Calculated properties

Task: estimate the MACE-MPA-0+D3(BJ) (machine-learned potential) result for ordered Hg0.5Cd0.5Se0.5Te0.25S0.25 (Cmm2).
Answer: volume 29.7 Å³/atom

Task: estimate the DFT (PBEsol) result for Ru2RhCoAl4 (Cmmm).
Answer: volume 12.7 Å³/atom

Q: What does PET-MAD-S 1.6 (machine-learned potential) give for Mg3Cd3S3Te2Se (P31m)?
A: The volume is 27.9 Å³/atom.

Task: estimate the MACE-MPA-0 (machine-learned potential) result for In2AlAsSb2 (Cm).
Answer: volume 31.7 Å³/atom

Task: estimate the DFT (PBE) result for Li3Al2GaO6 (C2/m).
Answer: volume 8.7 Å³/atom

Task: estimate the MACE-MPA-0 (machine-learned potential) result for Ta2O5 (Cmmm).
Answer: volume 14.2 Å³/atom
When Ta2O5 (Pmmm) is measured, the volume is 12.73 Å³/atom (diffraction).

Task: estimate the PBE+D3(BJ) result for SnCuO2 (P4mm).
Answer: volume 15.1 Å³/atom

Task: estimate the MACE-MPA-0 (machine-learned potential) result for ordered Ge0.5Si0.5O2 (C222_1).
Answer: volume 15.7 Å³/atom

Task: estimate the DFT (PBEsol) result for Sn2GeSi5C4 (Pm).
Answer: volume 15.2 Å³/atom

Q: What does DFT (PBE) give for ordered In0.25Ga0.5Al0.25P0.75As0.25 (Cm)?
A: The volume is 22.8 Å³/atom.

Task: estimate the DFT (PBE) result for BaMg2N2 (P2/m).
Answer: volume 18.5 Å³/atom

Q: What does DFT (PBEsol) give for Sn2GeCSi8 (Cm)?
A: The volume is 21.7 Å³/atom.

Q: What does r2SCAN meta-GGA give for LiAlTe2 (I-42d)?
A: The volume is 30.3 Å³/atom.

Q: What does MACE-MPA-0 (machine-learned potential) give for L12 Pd3Pt?
A: The volume is 15.4 Å³/atom.

Task: estimate the PET-OMat-S+D3(BJ) (machine-learned potential) result for 3R-InSe.
Answer: volume 29.3 Å³/atom

Q: What does PET-OMAD-S (machine-learned potential) give for ordered Cs2Sn0.5Ge0.5Cl6 (R-3m)?
A: The volume is 30.2 Å³/atom.

Task: estimate the DFT (PBE) result for ordered In0.5Ga0.5As0.75P0.25 (Pm).
Answer: volume 25.8 Å³/atom

Q: What does DFT (PBEsol) give for V2WC3 (P-62c)?
A: The volume is 9.5 Å³/atom.

Q: What does PET-OMat-S (machine-learned potential) give for In3Ga3As4PSb (Pm)?
A: The volume is 27.2 Å³/atom.

Q: What does r2SCAN meta-GGA give for β-Sn3N4?
A: The volume is 16.7 Å³/atom.

Q: What does PET-MAD-S 1.6 (machine-learned potential) give for V3Bi2 (R-3m)?
A: The volume is 19.4 Å³/atom.

Task: estimate the DFT (PBEsol) result for β-CoAl.
Answer: volume 11.3 Å³/atom

Q: What does r2SCAN meta-GGA give for TaV5N6 (P-62m)?
A: The volume is 8.9 Å³/atom.

Q: What does r²SCAN+D3(BJ) give for α-HgI2?
A: The volume is 40.9 Å³/atom.
Experimentally, it has a volume of 39.46 Å³/atom (diffraction).